La2PtAuAl6 in Cm | DFT-PBEsol | a-axis lattice constant 11.60 Å | b-axis lattice constant 4.336 Å | lattice parameter c 8.683 Å | calculated density 6.823 g/cm3 | avg. NN distance r_NN 2.622 Å | interaxial angle β in the conventional cell 112.0 degrees
Hf-Zr compound HfZr4 in P-6m2, #187, Y_Hf, doped with 25% yttrium | DFT (r2SCAN) | a-axis lattice constant 3.253 Å | lattice parameter c 25.82 Å | average bond length at the dopant site (12 nearest neighbors) 3.319 Å | ΔV/V (per-atom volumes) 1.725 %
Cd3S2Se in Imm2, #44 | DFT (r2SCAN) | a-axis lattice constant 4.220 Å | b-axis lattice constant 12.66 Å | lattice parameter c 5.963 Å
C in I41/amd, B substituting for C, under -1% of biaxial strain in the (001) plane, 6.25% B | DFT-PBEsol | a-axis lattice constant 2.490 Å | lattice parameter c 3.595 Å | average bond length at the dopant site (4 nearest neighbors) 1.565 Å | ΔV/V (per-atom volumes) 1.008 %
bismuth oxytelluride (Bi2O2Te) in I4/mmm, #139, P_O, doped with 10% phosphorus | DFT-PBEsol | a-axis lattice constant 4.031 Å | lattice parameter c 12.86 Å | average bond length at the dopant site (4 nearest neighbors) 2.601 Å | ΔV/V (per-atom volumes) 5.135 %
cadmium mercury sulfide (CdHgS2) in Cm, #8, Mn_Cd, 12.5% Mn-doped, under +0.8% (10-10) epitaxial strain | DFT-PBEsol | a-axis lattice constant 7.059 Å | b-axis lattice constant 4.183 Å | lattice parameter c 6.805 Å | average bond length at the dopant site (4 nearest neighbors) 2.387 Å | ΔV/V (per-atom volumes) -0.937 %
molybdenum vanadium sulfide (MoVS4) in P-6m2, #187, Fe_V, substitution level 1/4 | PBE+D3(BJ) | a-axis lattice constant 3.122 Å | lattice parameter c 11.82 Å | average bond length at the dopant site (6 nearest neighbors) 2.282 Å | ΔV/V (per-atom volumes) -1.324 %
gallium aluminum arsenide (Ga4AlAs5) in I-4, #82 | DFT-PBE | a-axis lattice constant 9.110 Å | lattice parameter c 5.761 Å | calculated density 4.727 g/cm3 | avg. NN distance r_NN 2.490 Å | minimum atomic pair distance r_min 2.483 Å
Na-Ag compound NaAg2 in P6/mmm, #191, In_Ag, substitution level 1/18 | DFT-PBEsol | a-axis lattice constant 4.872 Å | lattice parameter c 2.811 Å | average bond length at the dopant site (11 nearest neighbors) 3.032 Å | ΔV/V (per-atom volumes) 1.049 %
Fe-Rh-Co compound Fe2RhCo in P4/mmm, #123 | DFT-PBEsol | a-axis lattice constant 2.885 Å | lattice parameter c 5.816 Å | calculated density 9.381 g/cm3 | avg. NN distance r_NN 2.477 Å | minimum atomic pair distance r_min 2.447 Å
AgInSe2 in P4/nmm | DFT-PBEsol | a-axis lattice constant 3.922 Å | lattice parameter c 11.38 Å
InScN2 in Cm | DFT (r2SCAN) | a-axis lattice constant 12.53 Å | b-axis lattice constant 3.551 Å | lattice parameter c 8.254 Å
Hf2Ta3NbC6 in Pm | DFT (r2SCAN) | a-axis lattice constant 5.541 Å | b-axis lattice constant 3.197 Å | lattice parameter c 7.821 Å
magnesium zinc oxide (MgZnO2) in P3m1, #156 | DFT-PBEsol | a-axis lattice constant 3.265 Å | lattice parameter c 5.124 Å | calculated density 4.271 g/cm3 | avg. NN distance r_NN 1.971 Å | average distance between Mg and its 4 nearest neighbours 1.971 Å
In2Ga2AsSb3 in Amm2, #38 | DFT-PBEsol | a-axis lattice constant 4.373 Å | b-axis lattice constant 8.804 Å | lattice parameter c 12.46 Å | calculated density 5.605 g/cm3 | avg. NN distance r_NN 2.621 Å | average distance between Ga and its 4 nearest neighbours 2.629 Å
zirconium titanium nitride (ZrTiN2) in P-6m2, #187 | DFT-PBEsol | a-axis lattice constant 3.046 Å | lattice parameter c 5.254 Å | calculated density 6.571 g/cm3 | avg. NN distance r_NN 2.175 Å | minimum atomic pair distance r_min 2.154 Å
ZrBeSi in P63/mmc | DFT-PBEsol | a-axis lattice constant 3.720 Å | lattice parameter c 7.131 Å; vs experimental value: a = 3.71, c = 7.19 Å (filled NiAs type, X-ray diffraction)
dhcp aluminum in P63/mmc, #194, ε_biaxial = +2%, strain plane (0001) | DFT-PBEsol | a-axis lattice constant 2.893 Å | lattice parameter c 9.204 Å
titanium chromium nitride (Ti3CrN4) in Pm-3m, #221, Cl_N (next to 6 Ti), doped with 12.5% chlorine | DFT-PBEsol | a-axis lattice constant 4.290 Å | average bond length at the dopant site (6 nearest neighbors) 2.342 Å | ΔV/V (per-atom volumes) 8.448 %
molybdenum diphosphide (MoP2) in Cmc21, #36 | DFT (r2SCAN) | a-axis lattice constant 3.164 Å | b-axis lattice constant 11.19 Å | lattice parameter c 4.999 Å | calculated density 5.925 g/cm3 | avg. NN distance r_NN 2.263 Å | minimum atomic pair distance r_min 2.154 Å; vs experimental value: a = 3.13, b = 11.12 Å (single crystal, single-crystal X-ray diffraction, on the paper's own axes)
Mg2HgSeTe2 in I-4m2, #119, Au_Hg, substitution level 1/5 | DFT-PBEsol | a-axis lattice constant 4.447 Å | lattice parameter c 18.73 Å | average bond length at the dopant site (4 nearest neighbors) 2.691 Å | ΔV/V (per-atom volumes) -0.949 %
α-cobalt in P63/mmc, #194, Pd_Co, substitution level 1/36 | DFT-PBEsol | a-axis lattice constant 2.470 Å | lattice parameter c 3.985 Å | average bond length at the dopant site (12 nearest neighbors) 2.503 Å | ΔV/V (per-atom volumes) 1.362 %
Co3Ge2Se2 in R-3m | DFT-PBEsol | a-axis lattice constant 5.142 Å | lattice parameter c 13.06 Å | calculated density 7.994 g/cm3 | avg. NN distance r_NN 2.343 Å | average distance between Se and its 3 nearest neighbours 2.239 Å
iron(III) tantalate (FeTaO4) in C2/m, #12 | DFT-PBE | a-axis lattice constant 12.72 Å | b-axis lattice constant 3.875 Å | lattice parameter c 6.727 Å | calculated density 6.306 g/cm3 | avg. NN distance r_NN 1.925 Å | interaxial angle β in the conventional cell 107.2 degrees
magnesite (magnesium carbonate), B_C, doped with 25% boron | DFT-PBE | a-axis lattice constant 4.688 Å | lattice parameter c 15.29 Å | average bond length at the dopant site (3 nearest neighbors) 1.375 Å | ΔV/V (per-atom volumes) 0.883 %
titanium dioxide (TiO2) in C2, #5 | DFT-PBE | a-axis lattice constant 8.719 Å | b-axis lattice constant 13.70 Å | lattice parameter c 5.584 Å | interaxial angle β in the conventional cell 113.9 degrees
Al2PAs in Cm, #8, Sn_As (site 2 of 3), substitution level 1/18 | DFT-PBEsol | a-axis lattice constant 20.59 Å | b-axis lattice constant 3.923 Å | lattice parameter c 6.866 Å | average bond length at the dopant site (4 nearest neighbors) 2.611 Å | ΔV/V (per-atom volumes) 0.722 %
Ti-Ta-Nb-Ru compound Ti2TaNbRu4 in P4/mmm, #123 | DFT-PBEsol | a-axis lattice constant 4.375 Å | lattice parameter c 6.197 Å
potassium sodium chloride (K4NaCl5) in I4/m, #87 | DFT-PBEsol | a-axis lattice constant 9.631 Å | lattice parameter c 6.135 Å | calculated density 2.081 g/cm3 | avg. NN distance r_NN 2.951 Å | minimum atomic pair distance r_min 2.879 Å
TiCrCN in R3m, #160 | DFT-PBEsol (remark: not the ground state) | a-axis lattice constant 2.957 Å | lattice parameter c 14.17 Å | calculated density 5.842 g/cm3 | avg. NN distance r_NN 2.046 Å | minimum atomic pair distance r_min 2.009 Å
NaMoSO in R3m | DFT-PBEsol | a-axis lattice constant 3.055 Å | lattice parameter c 19.88 Å | calculated density 5.178 g/cm3 | avg. NN distance r_NN 2.268 Å | minimum atomic pair distance r_min 2.212 Å
Cd2SeTe in Cm, #8 | DFT-PBE | a-axis lattice constant 15.03 Å | b-axis lattice constant 4.539 Å | lattice parameter c 12.79 Å | interaxial angle β in the conventional cell 115.2 degrees